compound; symmetry; case; lab value; theory; remark; highest-frequency Γ mode without LO–TO splitting [cm-1]
In2AlNAs2; P3m1; keeping the In2AlNSb2 lattice; -; HSE; without LO-TO splitting; 614
AgCuIn2; Amm2; -; -; PET-OMat-S (machine-learned potential); without LO-TO splitting; 165
MnNb2O6; C2/m; -; -; r²SCAN; without LO-TO splitting; 840
NiAs-type AlP; P63/mmc; at 4 GPa; -; LDA; without LO-TO splitting; 460
LaPdGaAl; R3m; -; -; GGA-PBEsol; without LO-TO splitting; 296
Ag2InGaTe4; I-4; at 8 GPa; -; HSE; without LO-TO splitting; 241
In3Al3Sb2As4; P3m1; -; -; GGA-PBEsol; without LO-TO splitting; 361
Pd3Hg; I4/mmm; keeping the Pd3In lattice; -; HSE; without LO-TO splitting; 195
NbCo; P2/m; -; -; HSE; without LO-TO splitting; 243
BaZrTe3; Cmmm; -; -; MACE-MPA-0 (machine-learned potential); without LO-TO splitting; 173
BeTe; R-3m; -; BeTe (F-43m): highest zone-centre phonon 461 cm⁻¹ (film, Raman scattering); rev-vdW-DF2; without LO-TO splitting; 465
Rh7Pt; Fm-3m; -; -; PET-OMAD-S (machine-learned potential); without LO-TO splitting; 240
Ga2AlTe3; C2/m; -1.2% strain applied along the [010] axis; -; rVV10; without LO-TO splitting; 356
Y6SnGeC2; Fm-3m; -; -; GGA-PBEsol; without LO-TO splitting; 500
Mg5Au; P4/mmm; -; -; MACE-MPA-0 (machine-learned potential); without LO-TO splitting; 230
Tl2PdO2; Cmc21; -; -; GGA-PBEsol; without LO-TO splitting; 505